Computed values

| compound | symmetry | experiment | method | cell volume per atom [Å^3/atom] |
|---|---|---|---|---|
| SrIrSi3 | I4mm | - | r2SCAN meta-GGA | 18.2 |
| Na4NiCr3Se8 | R-3m | - | r2SCAN meta-GGA | 20.4 |
| Co4B3 | C2/c | - | r2SCAN meta-GGA | 8.2 |
| MnNi2Pt8 | C2/m | - | r2SCAN meta-GGA | 14.5 |
| KAg2CeI6 | R-3 | - | r2SCAN+U | 45.0 |
| CaCu2O3 | Cmmm | - | r2SCAN meta-GGA | 11.8 |
| LiUCl6 | C2 | - | r2SCAN+rVV10 | 26.1 |
| RbKSiTe2S | C2/m | - | r2SCAN+rVV10 | 35.4 |
| GeO2 | C2/c | GeO2 (P42/mnm): volume 9.26 Å³/atom (diffraction) | r2SCAN meta-GGA | 13.1 |
| ordered BaSb0.5As0.5 | Cmcm | - | r2SCAN+rVV10 | 36.2 |
| PdAu3Zn6 | P21/m | - | r2SCAN meta-GGA | 15.0 |
| La5YP6 | C2/m | - | r2SCAN+rVV10 | 26.9 |
| VZn3Ga3 | R-3m | - | r2SCAN meta-GGA | 15.5 |
| Pb2AcPaSe6 | R3 | - | r2SCAN+rVV10 | 32.6 |
| YNb3Se6 | P6_3/mcm | - | r2SCAN meta-GGA | 22.9 |
| MgRhPt2B | P4/mmm | - | r2SCAN meta-GGA | 14.1 |
| Hf2ZrNi2Rh2As4 | Pm | - | r2SCAN meta-GGA | 16.6 |
| MnNiRhGa | F-43m | - | r2SCAN meta-GGA | 13.0 |
| Y4CPS2 | P2/m | - | r2SCAN meta-GGA | 20.6 |
| YMg5Rh | Cmcm | - | r2SCAN meta-GGA | 21.7 |
| Mg3Ga8Al3 | Immm | - | r2SCAN meta-GGA | 18.1 |
| Cs3KMn2Br8 | P-3m1 | - | r2SCAN+U+rVV10 | 39.0 |
| CeAg3Br7 | Cm | - | r2SCAN+rVV10 | 31.7 |
| NbRhIrCu | F-43m | - | r2SCAN meta-GGA | 14.4 |